Computed values

Compound & Symmetry & Case & experimental value & Method & CBM depth below vacuum [eV] \\
\hline
β-InSe & P63/mmc, No. 194 & 2D sheet, layer count 1 & InSe (layered, R3m): electron affinity = 4.45 eV (few layers) & PBE+D3(BJ) & 4.33 \\